{"compound": "infinite-layer CaCuO2", "method": "r2SCAN", "bulk modulus B_0 [GPa]": 137, "measured": "bulk modulus 96 GPa"}
{"compound": "monoclinic BaMg3Hg2", "space_group": "#12", "method": "r2SCAN", "bulk modulus B_0 [GPa]": 36}
{"compound": "tetragonal Ag2MnSiS4", "space_group": "#82", "method": "r2SCAN", "maximum local magnetic moment [μB]": 4.18, "magnetisation μ_0M [T]": 0.00, "FM stabilisation energy against the most favourable competing order [meV per magnetic atom]": -5}
{"compound": "double perovskite Ca2CoTeO6", "method": "r2SCAN+U", "maximum local magnetic moment [μB]": 2.62, "magnetisation μ_0M [T]": 0.00, "FM stabilisation energy against the most favourable competing order [meV per magnetic atom]": -7, "measured": "ordered moment 2.37 μB (for Co, at 2.2 K, by neutron diffraction, on a powder)"}